First-principles data

compound; space group; case; functional; remark; mean atomic volume [Å^3/atom]; measured
orthorhombic GeSi3Sn2; #44; -1.6% uniaxial strain along [001]; PET-OMAD-S (machine-learned potential); -; 24.6; -
tetragonal copper monoxide; #129; -; rev-vdW-DF2; -; 11.8; CuO (C2/c): volume 10.13 Å³/atom (diffraction)
tetragonal Li2NbO7SrTa; #123; -; DFT-PBEsol; -; 11.7; -
HfTiO4; Pnc2; -; MACE-MPA-0 (machine-learned potential); -; 11.6; -
Bi2Te3; R-3m; +1.2% biaxial strain in the (0001) plane; PBE+D3(BJ); -; 34.0; unstrained Bi2Te3 (R-3m): volume 33.95 Å³/atom (diffraction)
monoclinic Mg3O8Zn5; #6; -1% biaxial strain in the (001) plane; PET-MAD-S 1.6 (machine-learned potential); -; 12.3; -
hexagonal MoSSe; #186; -; GFN1-xTB (tight binding); doubtful: it relaxed to a cell whose proportions differ from the given one's by over 8%; 18.9; -
orthorhombic HgTeTl; #62; -; DFT-PBEsol; -; 28.9; -
monoclinic Al2GaN4Y; #12; -0.5% uniaxial strain along [100]; LAK; doubtful: it relaxed to a cell whose proportions differ from the given one's by over 8%; 10.8; -
rhombohedral AlGaIn2Sb4; #160; +1% biaxial strain in the (0001) plane; DFT-PBEsol; -; 32.2; -
HfZrO4; Cmmm; +2% uniaxial strain along [001]; PET-OMAD-S+D3(BJ) (machine-learned potential); -; 12.5; -
monoclinic As4Li4NiPd; #12; -; DFT-PBEsol; -; 17.0; -